Q: What does PBE give for RhCoAl$_{2}$(1 1 0) surface (No. 123) (4.2 Å thin film)?
A: The mean nearest-neighbour distance is 2.473 angstrom, the z$_{max}$ − z$_{min}$ of the slab's atomic positions is 2.263 angstrom and the shortest interatomic distance is 2.450 angstrom.

Q: What does PBE give for lead at the copper position (Pb$_\text{Cu}$) in InCu$_{3}$O$_{2}$ (No. 166) (dopant: Pb, 16.7%) (remark: doubtful)?
A: The near-Fermi-level density of states (DOS, window half-width ≈ 0.4 eV) is 0.217 states/eV per atom.

Task: estimate the PBE result for CsLaCdN$_{2}$(1 0 0) surface (No. 36) (7.4 Å thin film).
Answer: ionization energy 1.92 eV

Task: estimate the LDA result for MgSnSTe(11-20) surface (No. 160) (14.2 Å thin film).
Answer: surface energy σ 0.52 J/m^2

Task: estimate the LDA result for CuSnO$_{2}$ (No. 99) (remark: doubtful: it relaxed to a cell whose proportions differ from the given one's by over 8%).
Answer: formation enthalpy -1.02 eV atom⁻¹

Q: What does revTPSS give for silicon at the aluminum position (Si$_\text{Al}$) in cubic Laves phase YAl$_{2}$ (1 in every 16 substituted)?
A: The near-Fermi-level density of states (DOS, window half-width ≈ 0.4 eV) is 0.471 states/eV per atom.

Q: What does PET-OMat-S (machine-learned potential) give for Cs$_{2}$CdHgCl$_{6}$ (No. 225)?
A: The highest Γ-point phonon frequency of the simulation cell is 254.9 1/cm.

Q: What does PBEsol give for Ta$_{2}$VC$_{3}$(0 1 0) surface (No. 71) (4.4 Å thin film)?
A: The near-Fermi-level density of states (DOS, window half-width ≈ 0.2 eV) is 0.421 states/eV per atom.

Q: What does RPBE+D3 give for zinc-blende CdO(1 1 0) surface (5.5 Å thin film)?
A: The ionization energy is 5.42 eV.

Q: What does rev-vdW-DF2 give for bismuth at the tin position (Bi$_\text{Sn}$) in ZrSnSe$_{3}$Te (No. 156) (1 in every 4 substituted) (remark: doubtful: it includes the strain energy of another functional's geometry)?
A: The substitution energy E$_{sub}$ is 0.51 eV.

Task: estimate the r2SCAN+D3(BJ) result for InGaZnO4 (R3m).
Answer: calculated electronic band gap 1.80 eV
When InGaZnO4 (R-3m) is measured, the band gap is 3.27 eV (powder, optical gap).

Q: What does PBE give for LaCuSbO(1 0 0) surface (No. 129) (8.2 Å thin film)?
A: The mean nearest-neighbour distance is 2.407 angstrom, the z$_{max}$ − z$_{min}$ of the slab's atomic positions is 6.056 angstrom and the shortest interatomic distance is 2.274 angstrom.

Task: estimate the PBE result for Ru$_{3}$IrO$_{8}$ (No. 148) (remark: doubtful: the average over energy may be far from the value at the Fermi level itself, and can even change the other way).
Answer: near-Fermi-level density of states (DOS, window half-width ≈ 0.4 eV) 0.510 states/eV per atom

Q: What does RPBE give for AgAu$_{4}$CuSn$_{6}$ (No. 146) (remark: doubtful: it includes the strain energy of another functional's geometry)?
A: The E$_{mix}$ (ref. Au$_{5}$CuSn$_{6}$ and Ag$_{5}$CuSn$_{6}$, both R-3) is -0.925 meV per atom.

Q: What does PBE give for Lu$_{6}$TaNbO$_{14}$ (No. 12) (remark: doubtful: the cell and its end members may not have kept one structure)?
A: The E$_{mix}$ (ref. Lu$_{3}$NbO$_{7}$ and Lu$_{3}$TaO$_{7}$, both Cmcm) is 0.092 meV per atom.

Q: What does MACE-MPA-0 (machine-learned potential) give for a neutral vacant oxygen site (Vac$_\text{O}$) (next to 3 Sn) in SnGeO$_{4}$ (No. 31) (24-atom supercell, referenced to the pure elements)?
A: The formation energy is 4.08 eV.

Task: estimate the HSE06@PBE result for SnS$_{2}$(1 1 0) surface (No. 122) (12.2 Å thin film).
Answer: ionization energy 7.24 eV
In the lab, SnS2 (P-3m1) shows an ionisation energy of 6.54 eV.

Task: estimate the LDA result for Ni$_{3}$Sn(1 0 0) surface (No. 59) (8.4 Å thin film) (remark: doubtful).
Answer: near-Fermi-level density of states (DOS, window half-width ≈ 0.2 eV) 0.986 states/eV per atom

Q: What does BLYP give for Co$_{2}$AsI(11-20) surface (No. 187) (9.0 Å thin film)?
A: The workfunction is 4.09 eV.

Q: What does MACE-MPA-0 (machine-learned potential) give for neutral hydrogen in an interstitial position (H$_\text{i}$) in SiC (No. 194) (supercell of 48 atoms, under carbon-rich conditions)?
A: The formation energy is 1.34 eV.

Q: What does r2SCAN+rVV10 give for a (0001)-oriented surface of low quartz (SiO$_{2}$) (11.0 Å thin film) (remark: doubtful: it includes the strain energy of another functional's geometry)?
A: The surface energy σ is 2.59 J/m^2.
In experiments on SiO2 (quartz, P3121), the mean surface energy is 0.78 J/m² (powder).

Q: What does PBEsol give for Pb$_{2}$OFCl(1 1 0) surface (No. 67) (5.3 Å thin film)?
A: The ionization energy is 5.54 eV.

Q: What does WC give for ScVC$_{2}$(11-20) surface (No. 166) (9.2 Å thin film)?
A: The near-Fermi-level density of states (DOS, window half-width ≈ 0.2 eV) is 0.274 states/eV per atom.

Q: What does PBEsol give for zinc-blende ZnTe(1 1 0) surface (6.6 Å thin film) (remark: doubtful: it includes the strain energy of another functional's geometry)?
A: The surface energy σ is 0.35 J/m^2.
In the lab, it shows a surface energy of 0.56 J/m² ((110) face, fracture energy, fracture experiments).